Compound  Symmetry  experiment  Theory  Modulus of rigidity (G) [GPa]  Elastic modulus (E) [GPa]  Transverse contraction ratio  ρ_calc [g/cm³]  Hydrostatic bulk modulus [GPa]  Elastic anisotropy index Aᵁ
tavorite-type LiMgSO4F  -  -  r2SCAN  33.8  86.1  0.28  2.78  60.2  1.4
Cr2AuAgSe4  P-6m2  -  r2SCAN  17.8  48.9  0.38  6.64  58.4  11
Mo2VBaO8  P-3m1  -  r2SCAN+U  23.9  63.6  0.33  4.16  60.8  0.61
EuBN2  R-3c  density = 6.79 g/cm³ (trigonal, X-ray density)  r2SCAN  58.1  152  0.31  6.66  119  1.4
CaHfNi4Si4  P4/mmm  -  r2SCAN  70.2  181  0.29  6.62  144  0.39
IrNdSi3  I4mm  -  r2SCAN  70.0  179  0.28  7.89  134  0.03
PdMg3Sc4  P4/mmm  -  r2SCAN  28.0  72.6  0.30  3.42  57.9  3.0
Mg2As2O5  P-1  -  r2SCAN  34.4  85.6  0.24  3.92  48.7  1.3
Ba2CuSi  R3m  -  r2SCAN+rVV10  6.2  16.0  0.30  4.21  13.0  18
GaSiAsSe  P3m1  -  r2SCAN+rVV10  21.5  53.2  0.24  4.39  24.4  5.9
RhNbS4  Pmn21  -  r2SCAN+rVV10  23.5  60.3  0.28  4.67  35.0  8.1
Cu4P3Se4  P-1  -  r2SCAN  24.1  60.5  0.25  4.98  39.4  0.93
CaBaSi2  Pmc21  -  r2SCAN  26.4  64.9  0.23  3.46  38.3  0.70
TaCa2N3  Cmc21  -  r2SCAN  40.7  107  0.31  5.18  86.2  2.1
C14H10Cl2Cu2N4  P21/c  -  r2SCAN+rVV10  5.5  14.9  0.35  2.10  15.6  14
La2SeSF2  P4mm  -  r2SCAN  42.9  111  0.30  5.94  92.6  0.22
RhNaFr2F6  Fm-3m  -  r2SCAN  18.2  47.5  0.31  6.53  41.0  0.67
Ga3Ti5Mg  P63/mcm  -  r2SCAN  74.1  183  0.23  5.38  115  0.16
Ga6Pt4Ba  P-6m2  -  r2SCAN  43.5  117  0.35  11.3  126  0.36
magnesium metavanadate (MgV2O6)  C2/c  -  r2SCAN  33.7  85.1  0.26  3.04  58.9  0.31
Al4PtNi15  P4/mmm  -  r2SCAN  98.5  255  0.29  8.81  205  1.1
InPdTh  P-62m  -  r2SCAN  40.2  107  0.33  10.8  106  0.45
La2Au3Al4Sn  P-4m2  -  r2SCAN  41.8  110  0.31  8.51  95.7  0.17
ZnTi3B4  Pmmm  -  r2SCAN  184  423  0.15  5.17  199  0.42
chromium tantalate (CrTaO4)  Cmmm  CrTaO4 (alloy, P42/mnm): shear modulus = 107 GPa, Young's modulus = 268 GPa, bulk modulus = 181 GPa  r2SCAN+U  118  304  0.29  7.57  232  1.9
CrY2S4  Pca21  CrY2S4 (orthorhombic): density = 4.03 g/cm³ (X-ray density)  r2SCAN  38.6  99.0  0.28  3.98  75.2  0.18
Pd5Zn3  Cmmm  -  r2SCAN  48.8  133  0.36  10.6  163  2.7
jacobsite (manganese ferrite)  -  density = 5 g/cm³ (spinel, X-ray density), bulk modulus = 185 GPa (spinel)  r2SCAN+U  64.8  173  0.33  4.93  172  0.56
Au5LaCa4  P4/mmm  -  r2SCAN  21.7  57.8  0.33  8.82  56.8  0.07
CuRuO4  Pnc2  -  r2SCAN  82.7  217  0.31  6.34  191  0.14
FePt2  I4/mmm  -  r2SCAN  85.2  228  0.34  17.2  234  0.57
Ba3Zn2Ga4  C2/m  -  r2SCAN  21.5  54.2  0.26  5.51  38.0  0.71